GGA-PBEsol run on TaVO4 in No. 109, +1% biaxial strain parallel to (001) finished: calculated band gap = 0.00 eV
GW (G0W0@PBE) run on wurtzite ZnSe finished: calculated band gap = 2.36 eV; vs measured: band gap 2.8 eV (wurtzite, 0 K, direct)
PBE+D3(BJ) run on AlPO4 in P21 finished: calculated band gap = 5.58 eV; vs measured: AlPO4 (phase not stated): optical gap 8.1 eV
GGA-PBE run on TaSnS8 in P422 finished: calculated band gap = 0.00 eV
HSE run on Sn2ZrPb3O9 in No. 65 finished: calculated band gap = 3.79 eV
PBE+U run on WCaBa2O6 in No. 87 finished: calculated band gap = 2.91 eV; vs measured: optical gap 3.6 eV (at room temperature, from the onset of optical absorption)
rev-vdW-DF2 run on Si2CSn in R3m, at 4 GPa finished: calculated band gap = 0.00 eV
r²SCAN run on Pb2STe in No. 123 finished: calculated band gap = 0.38 eV